Calculated properties

Calculations on bilayer calcium ruthenate (I4/mmm) (at the lattice parameters of Sr$_3$Ru$_2$O$_7$) with DFT-PBEsol yield a computed band gap of 0.00 eV.
As measured, MgSnO3 (phase not stated) has an optical gap of 3.38 eV (film, direct allowed, spray-deposited from 1:1 Mg:Sn solution, annealed at 500 C, Tauc plot). Calculations on MgSnO3 (R32) with DFT-PBE yield a computed band gap of 2.27 eV.
With GLLB-SC, we obtain for ordered Sn$_{0.5}$Ge$_{2.5}$N$_4$ (F$\bar{4}$3m) (under uniaxial strain of +1.6% in the [001] direction, other dimensions fixed) a computed band gap of 2.09 eV.
With HSE06@PBE, we obtain for CuAu-ordered Al$_{0.5}$Ga$_{0.5}$N (P$\bar{4}$m2) (-2% biaxial strain parallel to (001)) a computed band gap of 4.28 eV.
Calculations on GeSi$_2$O$_6$ (C222) (+2.25% biaxial strain parallel to (001)) with HSE06@PBE yield a computed band gap of 6.30 eV.
With HSE06@PBE, we obtain for CaPbSn$_2$O$_6$ (Amm2) a computed band gap of 2.64 eV.
With BLYP, we obtain for GeSiN$_2$O (Cm) (+3% biaxial strain parallel to (001)) a computed band gap of 2.97 eV.
In the lab, unstrained Zr0.5Ti0.5O2 (alloy, Pbcn) shows a band gap of 3.65 eV (diffuse reflectance at room temperature). With DFT-HSE06, we obtain for ordered Zr$_{0.5}$Ti$_{0.5}$O$_2$ (I$\bar{4}$m2) (+1% biaxial strain parallel to (001)) a computed band gap of 3.73 eV.
Calculations on PbSrZrSnO$_6$ (P4/mmm) (at the lattice parameters of BaSrZrSnO$_6$) with HSE06@PBE yield a computed band gap of 3.42 eV.
Experiment gives unstrained AlN (zinc blende, F-43m) a band gap of 5.34 eV (indirect). Calculations on aluminum nitride (F$\bar{4}$3m) (+2.25% biaxial strain parallel to (111)) with HSE06@PBE yield a computed band gap of 4.41 eV.
Calculations on AlB$_2$P$_3$ (P3m1) with HSE06@PBE yield a computed band gap of 0.95 eV.
Calculations on a 2D sheet of CuSbBr$_4$ with PW91 yield a computed band gap of 0.61 eV.
Calculations on Au$_3$Bi$_2$PS$_6$ (P$\bar{3}$m1) (at the lattice parameters of Ag$_3$Bi$_2$PS$_6$) with DFT-PBE yield a computed band gap of 0.00 eV.
Calculations on Cd3ZnS3Se (R3m) (+2.4% biaxial strain in the (10-10) plane) with DFT-HSE06 yield a computed band gap of 1.97 eV.
With DFT-PBEsol, we obtain for Be$_3$ZnO$_4$ (I$\bar{4}$2m) (+0.5% biaxial strain parallel to (001)) a computed band gap of 4.33 eV.
When GaP (P63mc) is measured, the band gap is 2.19 eV (nanostructure, film, 10 K, photoluminescence excitation). With HSEsol, we obtain for 2H-gallium phosphide a computed band gap of 2.01 eV.
Calculations on Ti$_2$CS$_2$ (I4/mmm) (+1% biaxial strain parallel to (001)) with DFT (LDA) yield a computed band gap of 0.00 eV.
In the lab, unstrained TiB2 (P6/mmm) shows a band gap of 0 eV (a metal, no gap). Calculations on AlB2-type titanium diboride (P6/mmm) (applied [0001]–[1$\bar{1}$00] shear of +3.38%) with DFT-PBE yield a computed band gap of 0.00 eV.
With DFT-PBEsol, we obtain for Sr$_2$ZrN$_2$F$_2$ (I4/mmm) (at a pressure of 10 GPa) a computed band gap of 0.70 eV.
Calculations on Hf2Ta3WC6 (C2) (+2% uniaxial strain along [100]) with DFT-PBE yield a computed band gap of 0.00 eV.
Calculations on Si$_3$CGe$_2$ (P3m1) (-4.5% biaxial strain parallel to (0001)) with DFT-r2SCAN yield a computed band gap of 0.00 eV.
Calculations on TiVGe2Si2 (C2) with revPBE yield a computed band gap of 0.00 eV.
Calculations on TiPtNi2Si8 (Cmmm) with LDA (VWN) yield a computed band gap of 0.00 eV.
With DFT-HSE06, we obtain for TiZr2O6 (P-3m1) a computed band gap of 3.48 eV.